DFT results

We ran vdW-DF3-opt2 on S4Sc2Zn in No. 227 and found that its formation energy is -1.7 eV per atom.
We ran r2SCAN on Lu5Sn3 in No. 193 and found that its formation energy is -0.7 eV per atom.
We ran r2SCAN on Bi2CaMg2 in No. 164 and found that its formation energy is -0.7 eV per atom.
We ran vdW-DF2 on rubidium hexaiodotellurate in No. 225 and found that its formation energy is -0.8 eV per atom.
We ran RPBE on hexagonal sodium antimonide in No. 194 and found that its formation energy is -0.4 eV per atom. Measurements on it find a formation enthalpy of -200 kJ/mol (298 K, thermochemical tables).
When Hg3Se4Tl2 in No. 15 is calculated with B3LYP (remark: it relaxed far from the starting structure), the formation energy is -0.3 eV per atom.
We ran BLYP on cubic perovskite barium iridate and found that its formation energy is -1.6 eV per atom.
We ran LAK on LuPrSe3 in No. 63 and found that its formation energy is -2.1 eV per atom.
We ran BEEF-vdW on H2Mg7O16Si4 in No. 5 and found that its formation energy is -2.6 eV per atom.
We ran RPBE on Li2SO4·H2O in No. 4 and found that its formation energy is -1.5 eV per atom. Experimentally, it has a formation enthalpy of -414.2 kcal/mol for Li2SO4(H2O) (298 K).
When Na3Li(SO4)2·6H2O in No. 161 is calculated with vdW-DF3-opt2, the formation energy is -1.4 eV per atom.
We ran PBEsol on Sn2P2Se6 in P21/c and found that its formation energy is -0.3 eV per atom.
We ran revPBE+D3 on Ni3Sn-type lanthanum trialuminide and found that its formation energy is -0.4 eV per atom. In the lab, LaAl3 (P63/mmc) shows a formation enthalpy of -176 kJ/mol (powder, direct calorimetry).
When high-temperature germanium disulfide is calculated with PBEsol, the formation energy is -0.3 eV per atom. Experimentally, it has a formation enthalpy of -125 kJ/mol, or -0.431 eV per atom (at 298 K, by fluorine bomb calorimetry).
When cobalt tantalate in No. 136 is calculated with PBE, the formation energy is -2.4 eV per atom.
When neodymium(III) telluride in No. 62 is calculated with vdW-DF2, the formation energy is -1.5 eV per atom. When Nd2Te3 (phase not stated) is measured, the formation enthalpy is -190 kcal/mol (298 K).